DFT results

Within AM05, cubic CoAl3 (Pm-3m, cubic) is found to have an average volume per atom of 13.3 Å3/atom.

hexagonal SrMg3 (P63/mmc, hexagonal) (biaxial ε_∥ = +2.25%, (0001) plane) was studied in DFT (PBEsol), where its average volume per atom equals 30.0 Å3/atom.

monoclinic Ag5Ti2F13 (C2/m, monoclinic) (biaxial ε_∥ = +1%, (001) plane) was studied in PET-MAD-S 1.6 (machine-learned potential), where its average volume per atom equals 13.6 Å3/atom.

Within DFT (PBE), monoclinic Ti4AlSiC2 (Pm, monoclinic) is found to have an average volume per atom of 13.5 Å3/atom.

Heusler MgNi2In (Fm-3m, cubic) was studied in DFT (PBEsol), where its average volume per atom equals 14.2 Å3/atom.

Within PET-OMat-S (machine-learned potential), rhombohedral LiNbN2 (R-3m, rhombohedral) is found to have an average volume per atom of 10.6 Å3/atom.

cubic CsRbBiTlCl6 (F-43m, cubic) was studied in DFT (PBEsol), where its average volume per atom equals 35.8 Å3/atom.

ScInN2 (R-3m) (+1.5% uniaxial strain along [1-100]) was studied in DFT (PBEsol), where its average volume per atom equals 12.1 Å3/atom.

Within DFT (PBEsol), trigonal In2GaN3 (P3m1, trigonal) is found to have an average volume per atom of 14.1 Å3/atom.

Within DFT (PBE), hexagonal Na2Pd3Ni3Ge4 (P6/mmm, hexagonal) (-1% [0001] uniaxial strain) is found to have an average volume per atom of 16.8 Å3/atom.

Cu3PSb (P-6m2) (at 15 GPa) was studied in PET-OMat-S (machine-learned potential), where its average volume per atom equals 16.5 Å3/atom.

tetragonal HfTeF2 (P4/mmm, tetragonal) was studied in MS2, where its average volume per atom equals 23.5 Å3/atom.

rock-salt NbC was studied in DFT (PBE), where its average volume per atom equals 11.4 Å3/atom. Measurements on it find a volume of 11.16 Å³/atom (diffraction).

zinc-blende CdSe (F-43m) was studied in LAK, where its average volume per atom equals 30.4 Å3/atom. When CdSe (P63mc) is measured, the volume is 28.05 Å³/atom (diffraction).

Within PET-OMat-S (machine-learned potential), HfSiC2 (Pm) is found to have an average volume per atom of 11.8 Å3/atom.

alpha′-Ag3In (Pm-3m) was studied in MACE-MPA-0 (machine-learned potential), where its average volume per atom equals 19.0 Å3/atom. When it is measured, the volume is 17.79 Å³/atom (diffraction).

Within MACE-MPA-0 (machine-learned potential), tetragonal TiNi4As2 (P42/mnm, tetragonal) is found to have an average volume per atom of 13.1 Å3/atom.

Within MACE-MPA-0+D3(BJ) (machine-learned potential), monoclinic BaO6BrCl (Cc, monoclinic) is found to have an average volume per atom of 17.9 Å3/atom.

cubic Ag2O (Pn-3m, cubic) (-0.8% [110] uniaxial strain) was studied in PET-OMat-S (machine-learned potential), where its average volume per atom equals 18.6 Å3/atom. In the lab, unstrained Ag2O (Pn-3m) shows a volume of 17.98 Å³/atom (diffraction).

Within PET-MAD-S 1.6 (machine-learned potential), tetragonal ZrAl3 is found to have an average volume per atom of 17.3 Å3/atom. When it is measured, the volume is 17.26 Å³/atom (diffraction).

Within DFT-LDA, monoclinic Si2GeC (Cm, monoclinic) (-1% [010] uniaxial strain) is found to have an average volume per atom of 14.5 Å3/atom.

orthorhombic In2Ga3BSb6 (Pmm2, orthorhombic) was studied in DFT (PBEsol), where its average volume per atom equals 28.4 Å3/atom.

Within DFT (PBEsol), monoclinic In2Al4NP5 (Cm, monoclinic) (+1.5% [100] uniaxial strain) is found to have an average volume per atom of 20.2 Å3/atom.

Within DFT (PBE), monoclinic In2AlPSb2 (C2/m, monoclinic) is found to have an average volume per atom of 26.7 Å3/atom.